Calculated properties

According to HSE06@PBE, FeSi-type RuSi (P213) (remark: doubtful: the step to a band edge, which was taken from another method's bands, may not hold here) has a calculated electronic band gap of 0.42 eV. Measurements on it find a band gap of 0.26 eV (electrical transport).
According to PBEsol, Ba$_3$ZrTi$_2$O$_9$ (Cmm2) has a calculated electronic band gap of 2.16 eV.
According to revTPSS, sudburyite (PdSb) (+4.5% biaxial strain in the (10-10) plane, other dimensions held) has a calculated electronic band gap of 0.00 eV. As measured, unstrained PdSb (B8_1, P63/mmc) has a band gap of 0 eV (a metal, no gap).
According to HSE06+D3(BJ)-ATM, 2H delafossite CuGaO$_2$ (+1% biaxial strain in the (0001) plane) has a calculated electronic band gap of 2.10 eV. Experiment gives unstrained CuGaO2 (delafossite) an optical gap of 3.6 eV (direct absorption edge).
At the PBE0@PBE level, ordered Ge$_{0.5}$Si$_{0.5}$O$_2$ (Pc) (-1.5% biaxial strain in the (001) plane) shows a calculated electronic band gap of 7.45 eV.
At the r²SCAN level, Na$_2$Ni$_2$CS (P4mm) shows a calculated electronic band gap of 0.00 eV.
At the HSE03 level, LuInO$_3$ (C2/m) shows a calculated electronic band gap of 3.83 eV.
According to LDA, Mo$_4$S$_6$SeTe (Pm) (+0.75% shear strain between [010] and [001]) has a calculated electronic band gap of 0.45 eV.